Ta3Rh5 [#65], +1.6% (001) biaxial strain
functional: r²SCAN
volume: 15.4 Å³ per atom

Hf2ZrTi3N6 [#12], P = 3 GPa
functional: r²SCAN
lattice constant a: 5.391 Å
lattice constant b: 9.339 Å
lattice constant c: 5.342 Å
density: 8.862 g/cm³
mean distance to the nearest neighbour: 2.163 Å
shortest distance from N to its first shell of neighbours: 2.139 Å

Al2TeSSe [#9], constrained to the Ga2TeSSe lattice
functional: r²SCAN
remark: without LO-TO splitting
top optical phonon: 463 cm⁻¹

cubic perovskite calcium zirconium oxide
functional: r2SCAN50
calculated smallest direct gap: 8.914 eV

Ti4V2C3 [#157]
functional: r²SCAN
energy of formation: -0.66 eV per atom

MgHgSe2 [#31]
functional: HSE
density: 6.176 g/cm³
mean distance to the nearest neighbour: 2.563 Å
lattice constant a: 3.952 Å
lattice constant b: 8.116 Å
lattice constant c: 6.419 Å
mean distance from the Hg site to its 4 nearest neighbours: 2.734 Å

In4Al2PSb5 [P3m1], on the lattice of Ga4Al2PSb5
functional: PBEsol+SOC
remark: doubtful: the gap is so narrow that the bands may be crossed or inverted
calculated smallest direct gap: 0.055 eV

Ba2YPdO6 [Fm-3m]
functional: r²SCAN
density of states within about 0.2 eV of the Fermi level: 0.857 states/eV per atom

MgAgZn2 [I-4m2]
functional: r²SCAN
lowest optical phonon at the zone centre (negative if imaginary): 103.1 cm⁻¹

SrIr2As2 [#139]
functional: r²SCAN
volume: 20.2 Å³ per atom

zinc-blende indium(III) nitride, +2% [110] uniaxial strain
functional: GFN1-xTB (tight binding)
volume: 17.5 Å³ per atom
measured: unstrained InN (P63mc): volume = 15.39 Å³/atom (diffraction)

Ag2ZnO4 [#88]
functional: GW (G0W0@r2SCAN)
calculated band gap: 1.85 eV

KBrI2 [P63/mmc]
functional: DFT-LDA
elastic constant C11: 7.49 GPa
elastic constant C12: 8.71 GPa
elastic constant C13: 10.63 GPa
elastic constant C33: 28.22 GPa
elastic constant C44: 0.13 GPa

CdHgZn2Te4 [#111]
functional: PET-OMAD-S (machine-learned potential)
remark: without LO-TO splitting
top optical phonon: 173 cm⁻¹

ZrTi3Pd2 [#38]
functional: GGA-PBEsol
density of states within about 0.4 eV of the Fermi level: 0.784 states/eV per atom
shear modulus (Hill average): 57.72 GPa
Young's modulus (Hill average): 153.2 GPa
highest zone-centre vibration of the computed cell: 291.0 cm⁻¹
energy of mixing from Zr2Pd and Ti2Pd in the I4/mmm structure: 27.73 meV/atom
Poisson's ratio (Hill average): 0.327

Ta2WVS8 [#25]
functional: HSE06+D3(BJ)
energy of formation: -1.18 eV per atom